Q: What does HSE06@PBE give for tetragonal GaAlO3 (space group No. 140)?
A: The theoretical smallest direct gap is 1.660 eV.
Experimentally, GaAlO3 (alloy, R-3c) has a band gap of 6.45 eV (film, XPS energy-loss onset).